Computed values

Q: What does DFT-r2SCAN give for fluorite HfO2?
A: The calculated lowest direct band-gap energy E_dir is 4.446 eV.
When HfO2 (monoclinic, P21/c) is measured, the smallest direct gap is 5.61 eV (powder, 300 K, diffuse reflectance).

Q: What does MACE-MPA-0 (machine-learned potential) give for a free-standing 2D crystal of CoMoS2Se2 (+3% in-plane uniaxial strain perpendicular to the shortest lattice vector)?
A: The E_strained − E_unstrained is 8.131 meV atom⁻¹ and the uniaxial stress (tension positive) is 2.748 N/m.

Q: What does DFT (LDA) give for rubidium cadmium chloride (RbCdCl3) (space group P63mc)?
A: The calculated lowest direct band-gap energy E_dir is 3.165 eV.

Q: What does MACE-MPA-0 (machine-learned potential) give for SnCO4 (space group P321) (remark: without LO-TO splitting)?
A: The highest-frequency Γ mode without LO–TO splitting is 1136 cm-1.

Q: What does DFT-PBE give for TiCo2Al (space group P4/mmm)?
A: The heat of formation is -0.54 eV atom⁻¹.
Measurements on TiCo2Al (Fm-3m) find a formation enthalpy of -220 kJ/mol (powder, 298 K, high-temperature direct synthesis calorimetry).

Task: estimate the PET-OMat-S (machine-learned potential) result for Sc2MoN2O2 (space group P-6m2).
Answer: lowest optical-branch frequency at the BZ center (negative for an imaginary mode) -141.6 cm-1

Q: What does DFT-PBEsol give for hafnium titanium vanadium nitride (Hf2Ti2VN5) (space group Imm2)?
A: The total magnetic moment per atom is 0.03 μB/atom.

Task: estimate the DFT-r2SCAN result for tantalum vanadium oxide (TaVO5) (space group P2/m) (external pressure of 5 GPa).
Answer: longest O–neighbour distance in the first coordination sphere 2.078 Å and change in cell volume -4.667 %

Q: What does MACE-MPA-0 (machine-learned potential) give for GeWO5 (space group I4mm) (at 2 GPa)?
A: The cell volume per atom is 16.4 Å^3/atom.

Task: estimate the MEAM (force field) result for one-dimensional long-period superstructure PdCu3 (space group P4/mmm) (at 4.5 GPa).
Answer: cell volume per atom 11.7 Å^3/atom
Experimentally, PdCu3 (P4mm) at ambient pressure has a volume of 12.61 Å³/atom (diffraction).

Q: What does revTPSS give for the Fe-Pd-In compound FePd6In (space group P4/mmm)?
A: The total magnetic moment per atom is 0.56 μB/atom.

Q: What does DFT-HSE06 give for HfSnO4 (space group Cmmm) (+0.5% biaxial strain in the (001) plane)?
A: The calculated lowest direct band-gap energy E_dir is 4.045 eV.